{"compound": "V3Te2 (vanadium telluride)", "space_group": "I4/mmm", "method": "r²SCAN", "remark": "the magnetic order is undecided", "net magnetization [μB/atom]": 0.32}
{"compound": "UTc2B6 (uranium technetium boride)", "space_group": "R-3m", "method": "r²SCAN", "remark": "the magnetic order is undecided", "largest atomic magnetic moment [Bohr magnetons]": 0.93, "net magnetization [T]": 0.00, "magnitude of the spin polarization at the Fermi level [%]": 0.0, "energetic preference for ferromagnetism over the lowest-lying alternative ordering [meV per magnetic atom]": -1}
{"compound": "Dy3CdC (dysprosium cadmium carbide)", "space_group": "Pm-3m", "method": "r²SCAN+rVV10", "remark": "4f moments left out", "largest atomic magnetic moment [Bohr magnetons]": 0.20, "net magnetization [T]": 0.10, "magnitude of the spin polarization at the Fermi level [%]": 75, "energetic preference for ferromagnetism over the lowest-lying alternative ordering [meV per magnetic atom]": 54}
{"compound": "Tl2Ag2SnTe4 (thallium silver tin telluride)", "space_group": "Fmm2", "method": "HSE", "net magnetization [μB/atom]": 0.00}
{"compound": "BaTeCl6", "space_group": "P63/m", "method": "r²SCAN+rVV10", "formation energy per atom [eV per atom]": -1.55}
{"compound": "AlCr3O6", "space_group": "R3", "method": "r²SCAN+U", "bulk modulus B0 [GPa]": 238}
{"compound": "Ba2AsBr", "space_group": "R-3m", "method": "GGA-PBE", "mass density [g/cm^3]": 4.52, "energy relative to the most stable decomposition products [meV atom⁻¹]": -56, "cohesive energy [eV per atom]": 3.67}
{"compound": "LiSc2Be3Si3 (lithium scandium beryllium silicide)", "space_group": "P63/mcm", "method": "r²SCAN", "bulk modulus B0 [GPa]": 81}
{"compound": "KSrNbTcO6", "space_group": "F-43m", "method": "r²SCAN+rVV10", "formation energy per atom [eV per atom]": -2.66}
{"compound": "NaLuHgF6", "space_group": "P-62c", "method": "PBE0", "net magnetization [μB/atom]": 0.00}
{"compound": "KAgO (potassium silver oxide)", "space_group": "P63/mmc", "method": "r²SCAN", "net magnetization [μB/atom]": 0.00}
{"compound": "As", "space_group": "Pmma", "method": "r²SCAN", "volume [A^3/atom]": 27.6, "expt.": "As (R-3m): volume 21.53 Å³/atom (diffraction)"}